With PBEsol, we obtain for a sheet of Sc2SeTe2 (remark: doubtful: the gap is so narrow that the bands may be crossed or inverted) a computed Eg (direct) of 0.884 eV.
Calculations on Co2PtSi6 (No. 71) (in the Co2NiSi6 lattice) with PW91 yield an electronic DOS in a window of about ±0.2 eV centered on the Fermi energy of 0.278 states/eV per atom.
Calculations on ZrNi (No. 62) with PBEsol yield a cell volume per atom of 16.2 Å³/atom. Experiment gives ZrNi (Cmcm) a volume of 16.65 Å³/atom (diffraction).
Calculations on LiMn2S4 (Fd-3m) with r²SCAN (remark: doubtful) yield an electronic DOS in a window of about ±0.4 eV centered on the Fermi energy of 0.390 states/eV per atom and a spin polarisation near the Fermi level of 77.07 %.
Calculations on ZrRh (No. 221) with PBE yield a cell volume per atom of 17.9 Å³/atom. In the lab, it shows a volume of 17.89 Å³/atom (diffraction).
Calculations on WMo3S6Se2 (Pm) with PBE+D3(BJ) yield a computed Eg (direct) of 1.313 eV.
With revPBE, we obtain for Ga5In3N8 (P3m1) a computed bandgap of 0.49 eV.
With rev-vdW-DF2, we obtain for PbSnCO (No. 156) (remark: without LO-TO splitting) a highest-frequency Γ mode without LO–TO splitting of 558 cm^-1.
Calculations on TaOsAgZn (No. 99) (at a pressure of 8 GPa) with PBEsol yield a computed bandgap of 0.00 eV.
With r²SCAN, we obtain for Au3Ag3Sn2 (No. 25) (in the Ni3Ag3Sn2 lattice) an electronic DOS in a window of about ±0.2 eV centered on the Fermi energy of 0.224 states/eV per atom.
Calculations on FeCo7 (No. 35) (-2% strain applied along the [010] axis) with PBE yield a lattice parameter along the a axis of 5.013 Å, a lattice parameter b of 7.968 Å, a lattice parameter c of 4.333 Å, a density ρ of 8.989 g/cm³, an avg. NN distance rNN of 2.447 Å and a shortest Co–neighbor distance in the first coordination shell of 2.437 Å.
With PBE+D3(BJ), we obtain for ordered Zn0.5Hg0.5I2 (No. 115) (-2.4% strain applied along the [100] axis) a lowest ω_opt(Γ) (< 0 if imaginary) of 13.01 cm^-1 and an average ε∞ of 5.381.